Relaxed structures from a DFT study of V on Zn's site in ZnO (P63mc)

They can include metastable forms, forms that only their symmetry keeps from distorting, and reference structures, such as a clean host or a free molecule. Many lattices were held, and may come from another functional.

A supercell with the defect (36 O, 1 V and 35 Zn atoms, charge +1, net moment 2 μB), relaxed in r2SCAN:
72
Lattice="9.7223 0 0 4.8612 8.4198 0 0 0 10.4402" pbc="T T T"
Zn 3.275 1.885 0.008
Zn 6.454 1.885 0.008
Zn 8.08 4.702 0.008
Zn 11.371 4.702 0.008
Zn 6.491 7.455 0.008
Zn 9.726 7.487 0.009
Zn 12.96 7.455 0.008
O 9.72 1.869 1.905
O 3.232 1.869 1.977
O 6.484 1.869 1.977
O 4.858 4.676 1.971
O 8.103 4.671 1.977
O 11.337 4.671 1.977
O 6.476 7.488 1.977
O 9.719 7.482 1.981
O 12.963 7.488 1.977
Zn 1.635 0.923 2.632
Zn 4.858 0.932 2.615
Zn 8.081 0.923 2.631
Zn 3.242 3.742 2.615
Zn 6.473 3.742 2.615
Zn 9.719 3.76 2.632
Zn 4.858 6.54 2.615
Zn 8.099 6.547 2.615
Zn 11.338 6.546 2.615
O 1.614 0.943 4.596
O 4.864 0.939 4.591
O 8.114 0.942 4.595
O 3.242 3.743 4.591
O 6.485 3.743 4.591
O 9.725 3.733 4.596
O 8.103 6.549 4.591
O 11.347 6.549 4.591
O 4.864 6.552 4.591
Zn 3.248 1.876 5.218
Zn 6.482 1.876 5.218
Zn 9.726 1.873 5.247
Zn 4.865 4.68 5.216
Zn 8.101 4.681 5.218
Zn 11.351 4.681 5.218
Zn 6.484 7.482 5.218
Zn 9.726 7.486 5.212
Zn 12.968 7.482 5.218
O 3.237 1.87 7.205
O 6.479 1.87 7.205
O 9.72 1.87 7.245
O 4.858 4.676 7.198
O 8.1 4.676 7.205
O 11.339 4.676 7.206
O 6.479 7.484 7.206
O 9.72 7.483 7.194
O 12.961 7.483 7.205
Zn 1.634 0.923 7.8
Zn 4.858 0.928 7.815
Zn 8.081 0.923 7.799
Zn 3.242 3.743 7.821
Zn 6.473 3.743 7.821
Zn 9.719 3.76 7.8
Zn 4.858 6.541 7.821
Zn 8.103 6.549 7.815
Zn 11.335 6.549 7.815
O 4.863 0.933 9.802
O 1.586 0.959 9.832
O 8.141 0.959 9.831
O 3.237 3.741 9.806
O 6.49 3.741 9.806
O 9.725 3.702 9.832
O 4.863 6.558 9.806
O 8.108 6.554 9.802
O 11.341 6.554 9.802
V 9.725 1.874 10.413
Zn 4.865 4.681 10.434

A supercell with the defect (96 O, 1 V and 95 Zn atoms, charge +1, net moment 2 μB), relaxed in r2SCAN:
192
Lattice="12.9631 0 0 6.4815 11.2264 0 0 0 15.6603" pbc="T T T"
Zn 3.276 1.883 0.007
Zn 9.687 1.882 0.006
Zn 11.317 4.705 0.006
Zn 14.61 4.704 0.006
Zn 12.964 7.493 0.002
Zn 8.112 10.256 0.006
Zn 11.35 10.288 0.002
Zn 14.578 10.288 0.001
Zn 17.816 10.256 0.006
O 12.962 1.871 1.896
O 3.232 1.872 1.976
O 6.481 1.87 1.973
O 9.729 1.872 1.976
O 4.859 4.676 1.973
O 8.103 4.676 1.973
O 11.346 4.671 1.975
O 14.58 4.67 1.976
O 6.481 7.487 1.973
O 9.722 7.485 1.974
O 12.962 7.482 1.979
O 16.202 7.484 1.974
O 8.097 10.297 1.975
O 11.34 10.292 1.978
O 14.585 10.292 1.978
O 17.828 10.297 1.976
Zn 1.637 0.925 2.629
Zn 4.863 0.935 2.614
Zn 8.098 0.935 2.614
Zn 11.324 0.925 2.629
Zn 3.246 3.745 2.619
Zn 6.481 3.743 2.608
Zn 9.715 3.745 2.619
Zn 12.962 3.762 2.629
Zn 4.861 6.548 2.608
Zn 8.1 6.548 2.608
Zn 11.34 6.551 2.614
Zn 14.584 6.551 2.614
Zn 6.481 9.348 2.619
Zn 9.724 9.352 2.614
Zn 12.962 9.355 2.611
Zn 16.201 9.352 2.614
O 1.612 0.941 4.587
O 4.858 0.938 4.589
O 8.107 0.938 4.589
O 11.353 0.941 4.588
O 3.238 3.741 4.592
O 6.482 3.742 4.586
O 9.726 3.741 4.592
O 12.964 3.732 4.587
O 4.862 6.55 4.586
O 8.103 6.549 4.586
O 11.344 6.545 4.589
O 14.584 6.545 4.589
O 6.482 9.36 4.592
O 9.719 9.359 4.589
O 12.964 9.356 4.589
O 16.208 9.359 4.589
Zn 3.242 1.872 5.23
Zn 6.482 1.872 5.219
Zn 9.723 1.872 5.23
Zn 4.863 4.679 5.219
Zn 8.102 4.679 5.219
Zn 11.344 4.678 5.23
Zn 14.585 4.678 5.23
Zn 6.482 7.484 5.22
Zn 9.723 7.485 5.219
Zn 12.964 7.485 5.22
Zn 16.205 7.485 5.219
Zn 8.102 10.292 5.23
Zn 11.344 10.291 5.22
Zn 14.584 10.291 5.22
Zn 17.826 10.291 5.23
Zn 12.964 1.872 5.252
O 3.235 1.869 7.207
O 6.481 1.87 7.199
O 9.727 1.869 7.207
O 12.963 1.871 7.223
O 4.859 4.676 7.199
O 8.103 4.676 7.199
O 11.346 4.674 7.207
O 14.579 4.674 7.207
O 6.481 7.485 7.199
O 9.722 7.484 7.199
O 12.962 7.483 7.2
O 16.203 7.484 7.199
O 8.101 10.295 7.207
O 11.341 10.291 7.199
O 14.584 10.291 7.199
O 17.825 10.295 7.207
Zn 1.621 0.934 7.849
Zn 4.862 0.934 7.827
Zn 8.1 0.935 7.827
Zn 11.34 0.934 7.849
Zn 3.241 3.742 7.831
Zn 6.481 3.742 7.825
Zn 9.72 3.742 7.831
Zn 12.962 3.743 7.849
Zn 4.86 6.548 7.825
Zn 8.101 6.548 7.825
Zn 11.342 6.549 7.828
Zn 14.583 6.549 7.828
Zn 6.481 9.353 7.831
Zn 9.723 9.354 7.828
Zn 12.962 9.355 7.824
Zn 16.202 9.354 7.828
O 1.619 0.937 9.836
O 4.862 0.936 9.811
O 8.103 0.936 9.811
O 11.345 0.937 9.836
O 3.241 3.743 9.815
O 6.482 3.742 9.808
O 9.723 3.743 9.815
O 12.964 3.74 9.836
O 4.862 6.549 9.808
O 8.103 6.549 9.808
O 11.343 6.549 9.811
O 14.584 6.549 9.811
O 6.482 9.355 9.816
O 9.723 9.356 9.811
O 12.964 9.356 9.806
O 16.205 9.356 9.811
Zn 3.249 1.874 10.436
Zn 6.482 1.873 10.431
Zn 9.716 1.874 10.436
Zn 4.865 4.68 10.433
Zn 8.099 4.68 10.433
Zn 11.337 4.683 10.437
Zn 14.59 4.683 10.437
Zn 6.482 7.48 10.433
Zn 9.722 7.484 10.432
Zn 12.964 7.487 10.431
Zn 16.206 7.484 10.432
Zn 8.104 10.283 10.437
Zn 11.345 10.29 10.431
Zn 14.582 10.29 10.431
Zn 17.824 10.283 10.437
Zn 12.964 1.871 10.453
O 3.244 1.872 12.429
O 6.481 1.873 12.416
O 9.718 1.872 12.429
O 4.862 4.678 12.417
O 8.1 4.678 12.417
O 11.339 4.68 12.43
O 14.586 4.68 12.43
O 6.481 7.482 12.418
O 9.72 7.483 12.417
O 12.962 7.485 12.416
O 16.205 7.483 12.417
O 8.102 10.287 12.43
O 11.343 10.29 12.416
O 14.582 10.29 12.416
O 17.823 10.287 12.43
O 12.962 1.87 12.466
Zn 1.64 0.924 13.011
Zn 4.87 0.93 13.038
Zn 8.091 0.931 13.038
Zn 11.322 0.923 13.01
Zn 3.249 3.747 13.042
Zn 6.48 3.743 13.042
Zn 9.712 3.747 13.042
Zn 12.963 3.764 13.01
Zn 4.861 6.548 13.042
Zn 8.1 6.548 13.042
Zn 11.341 6.559 13.039
Zn 14.583 6.559 13.039
Zn 6.481 9.344 13.042
Zn 9.731 9.349 13.038
Zn 16.194 9.349 13.038
Zn 12.962 9.355 13.04
O 4.857 0.932 15.024
O 8.106 0.932 15.024
O 1.584 0.959 15.048
O 11.379 0.957 15.048
O 3.235 3.739 15.028
O 6.482 3.739 15.026
O 9.73 3.739 15.028
O 12.964 3.699 15.048
O 11.35 6.549 15.024
O 14.578 6.548 15.024
O 4.859 6.551 15.026
O 8.105 6.551 15.025
O 6.482 9.364 15.028
O 9.725 9.362 15.024
O 12.964 9.356 15.024
O 16.202 9.362 15.024
V 12.962 1.871 15.622
Zn 6.482 1.87 15.655
Zn 4.867 4.681 15.655
Zn 8.098 4.681 15.655
Zn 6.482 7.48 15.655
Zn 9.724 7.486 15.656
Zn 16.203 7.485 15.655

A supercell with the defect (36 O, 1 V and 35 Zn atoms, charge +1, net moment 2 μB), relaxed in HSE06 with r2SCAN's correction to the forces for the k-mesh:
72
Lattice="9.7644 0 0 4.8822 8.4562 0 0 0 10.4873" pbc="T T T"
Zn 3.289 1.894 0.008
Zn 6.483 1.893 0.007
Zn 8.115 4.72 0.007
Zn 11.42 4.721 0.008
Zn 6.517 7.488 0.007
Zn 9.767 7.518 0.008
Zn 13.017 7.488 0.008
O 9.762 1.878 1.905
O 3.247 1.877 1.986
O 6.513 1.877 1.986
O 4.88 4.696 1.982
O 8.138 4.692 1.986
O 11.387 4.692 1.986
O 6.505 7.52 1.986
O 9.762 7.515 1.991
O 13.019 7.52 1.986
Zn 1.644 0.926 2.641
Zn 4.879 0.936 2.627
Zn 8.115 0.926 2.64
Zn 3.257 3.759 2.628
Zn 6.501 3.759 2.627
Zn 9.761 3.779 2.64
Zn 4.879 6.569 2.627
Zn 8.135 6.576 2.627
Zn 11.387 6.576 2.627
O 1.621 0.946 4.615
O 4.884 0.943 4.613
O 8.147 0.946 4.614
O 3.255 3.759 4.613
O 6.512 3.759 4.612
O 9.766 3.75 4.615
O 4.884 6.579 4.613
O 8.137 6.577 4.612
O 11.395 6.578 4.613
Zn 3.261 1.884 5.241
Zn 6.508 1.884 5.241
Zn 4.885 4.7 5.24
Zn 8.135 4.701 5.241
Zn 11.399 4.702 5.241
Zn 6.511 7.514 5.241
Zn 9.766 7.518 5.237
Zn 13.022 7.514 5.241
Zn 9.767 1.882 5.264
O 3.252 1.877 7.239
O 6.509 1.877 7.239
O 4.88 4.697 7.233
O 8.137 4.696 7.239
O 11.389 4.696 7.24
O 6.508 7.517 7.239
O 9.762 7.515 7.23
O 13.017 7.517 7.239
O 9.763 1.878 7.272
Zn 1.64 0.929 7.83
Zn 8.119 0.929 7.831
Zn 9.762 3.774 7.831
Zn 4.88 0.933 7.851
Zn 3.257 3.759 7.856
Zn 6.503 3.759 7.856
Zn 4.88 6.571 7.856
Zn 8.138 6.577 7.851
Zn 11.385 6.578 7.851
O 4.884 0.937 9.85
O 11.391 6.581 9.85
O 1.581 0.969 9.879
O 8.189 0.97 9.879
O 9.766 3.704 9.879
O 3.251 3.757 9.852
O 6.517 3.757 9.852
O 4.884 6.585 9.852
O 8.141 6.58 9.85
V 9.768 1.882 10.464
Zn 4.885 4.701 10.482

A supercell with the defect (36 O, 1 V and 35 Zn atoms, charge +1, net moment 2 μB), relaxed in PBEsol with r2SCAN's correction to the forces for the k-mesh:
72
Lattice="9.708 0 0 4.854 8.4074 0 0 0 10.449" pbc="T T T"
Zn 3.274 1.886 0.012
Zn 6.442 1.886 0.012
Zn 8.064 4.696 0.012
Zn 11.36 4.696 0.012
Zn 6.48 7.44 0.012
Zn 12.943 7.44 0.012
Zn 9.712 7.476 0.015
O 9.705 1.866 1.868
O 3.227 1.866 1.976
O 6.475 1.866 1.976
O 4.851 4.668 1.972
O 8.09 4.663 1.976
O 11.32 4.663 1.976
O 6.466 7.476 1.976
O 9.705 7.471 1.984
O 12.944 7.476 1.976
Zn 1.635 0.919 2.633
Zn 4.85 0.93 2.622
Zn 8.065 0.919 2.633
Zn 3.238 3.737 2.623
Zn 6.462 3.737 2.623
Zn 9.704 3.757 2.633
Zn 4.85 6.529 2.623
Zn 8.087 6.536 2.622
Zn 11.321 6.536 2.622
O 1.611 0.942 4.593
O 4.857 0.939 4.595
O 8.103 0.942 4.593
O 3.237 3.738 4.595
O 6.477 3.738 4.595
O 9.711 3.728 4.593
O 4.857 6.544 4.595
O 8.091 6.54 4.595
O 11.331 6.54 4.595
Zn 3.243 1.874 5.225
Zn 6.473 1.874 5.225
Zn 9.712 1.872 5.25
Zn 4.858 4.674 5.222
Zn 8.091 4.675 5.225
Zn 11.333 4.675 5.225
Zn 6.475 7.473 5.225
Zn 9.712 7.476 5.219
Zn 12.949 7.473 5.225
O 3.231 1.865 7.213
O 6.471 1.865 7.213
O 9.705 1.866 7.244
O 4.851 4.668 7.202
O 8.089 4.667 7.213
O 11.321 4.667 7.213
O 6.469 7.473 7.213
O 9.705 7.471 7.199
O 12.941 7.473 7.213
Zn 1.629 0.922 7.802
Zn 4.85 0.925 7.822
Zn 8.071 0.922 7.802
Zn 3.238 3.737 7.828
Zn 6.463 3.737 7.828
Zn 9.704 3.751 7.802
Zn 4.85 6.529 7.828
Zn 8.091 6.539 7.822
Zn 11.317 6.539 7.822
O 4.857 0.932 9.809
O 1.559 0.972 9.847
O 8.155 0.972 9.847
O 3.233 3.736 9.811
O 6.481 3.736 9.811
O 9.711 3.668 9.847
O 4.857 6.549 9.811
O 8.097 6.544 9.809
O 11.325 6.544 9.809
V 9.712 1.872 10.42
Zn 4.858 4.674 10.446
